AlAsSiSe (space group P3m1), under uniaxial strain of -1% in the [11-20] direction by rVV10 → elastic strain energy 0.731 meV per atom, uniaxial stress (+ tensile, − compressive) -0.974 GPa
BaZrSb2O8 (space group P-3m1) by PBEsol+D3(BJ) → V/N 17.4 Å³/atom
MnHgCl2 (manganese mercury chloride) (space group C2/m), (010) plane strained biaxially by +2.4% by TASK → largest local magnetic moment (spin contribution) 4.608 Bohr magnetons
VGaF6 (space group R-3), +1.5% biaxial strain in the (0001) plane by PBEsol+U+SOC → calculated E_gap 2.27 eV
AgIn2NiSb2 (silver indium nickel antimonide) (space group F222) by BEEF-vdW → V/N 22.6 Å³/atom
Ba2Cu2CoO2S2 (space group I4/mmm) by DFT (PBEsol) → lowest ω_opt(Γ) (< 0 if imaginary) 75.48 cm-1
HfHgS2 (hafnium mercury sulfide) (space group P3m1) by PET-OMat-S (machine-learned potential) (remark: without LO-TO splitting) → ω_max(Γ) 317 cm-1
SrO2 (strontium peroxide) (space group C2/c), (001) plane strained biaxially by -1.5% by DD-RSH-CAM → calculated E_gap 7.31 eV
SrZn2AlSi (space group I4mm) by DFT (PBEsol) → bulk resistivity × MFP, basal plane 17.12 10⁻¹⁶ Ω m², c-axis resistivity–mean free path product 36.66 10⁻¹⁶ Ω m², ν_VRH 0.203, polycrystalline longitudinal sound velocity 5.283 km s⁻¹, transverse sound velocity vt of the polycrystalline aggregate 3.226 km s⁻¹, Debye characteristic temperature from elastic data 395.7 K
cubic boron nitride by rev-vdW-DF2 → total energy with respect to the P63/mmc structure -2.98 meV per atom
LuScSe2 (lutetium scandium selenide) (space group R-3m) by DFT (r2SCAN) → bulk resistivity × MFP, basal plane 10.26 10⁻¹⁶ Ω m², c-axis resistivity–mean free path product 11.66 10⁻¹⁶ Ω m²
Mg2Sc2Cu3Zn intermetallic (space group P-4m2) by PET-OMat-S (machine-learned potential) (remark: without LO-TO splitting) → ω_max(Γ) 268 cm-1
ordered GaP0.2As0.4Sb0.4 (space group Imm2) by optPBE-vdW → E_f -0.24 eV/atom
RbNaMgO2 (rubidium sodium magnesium oxide) (space group C2/c), P = 15 GPa by DFT (PBEsol) → static dielectric constant κ 8.6
zircon lutetium orthovanadate by r2SCAN+rVV10 → V/N 12.6 Å³/atom [experimental value: volume 12.80 Å³/atom (298 K, diffraction)]
Ni6Zn2C (space group Fm-3m) by DFT (PBEsol) → electronic density of states near the Fermi level (within about 0.2 eV) 0.206 states/eV per atom, polycrystalline shear modulus in the Voigt-Reuss-Hill approximation 86.91 GPa, Hill Young's modulus EH 229.4 GPa, elastic constant C11 294.8 GPa, elastic constant C12 170.6 GPa, elastic constant C44 108.9 GPa